DFT results

Cs2NpI6 in Fm-3m | PBEsol | highest spin magnetic moment among all atomic sites 3.227 Bohr magnetons | second-order elastic constant C11 7.45 GPa | second-order elastic constant C12 10.91 GPa | second-order elastic constant C44 6.70 GPa
CuMnRbTe2 in I-4m2, tetragonal, uniaxially strained by +2.4% along [001] | mBJ | highest spin magnetic moment among all atomic sites 4.158 Bohr magnetons
Na3Mn2AsO6 in C2/m, on the lattice of Na3Mn2SbO6 | r²SCAN | highest spin magnetic moment among all atomic sites 4.495 Bohr magnetons
C16H24F4CuN2 in C2, monoclinic | TPSSh | highest spin magnetic moment among all atomic sites 0.734 Bohr magnetons
FeO6Sr2Ta in P4/mmm, tetragonal | N12-SX | highest spin magnetic moment among all atomic sites 4.143 Bohr magnetons
LiCrO2 (lithium chromium oxide) in C2/m, monoclinic | r²SCAN | highest spin magnetic moment among all atomic sites 2.774 Bohr magnetons; vs expt.: LiCrO2 (R-3m): ordered moment = 2.68 μB (for Cr, give or take 0.13)
CsAuMnTe2 in Cmme, spins up-up-down | r²SCAN | highest spin magnetic moment among all atomic sites 4.362 Bohr magnetons | energy relative to the solution from a ferromagnetic initial guess -87.52 meV per Mn atom
Sr2Mn3Bi2O2 in I4/mmm, spins alternating (100) planes | HSE06 | highest spin magnetic moment among all atomic sites 4.450 Bohr magnetons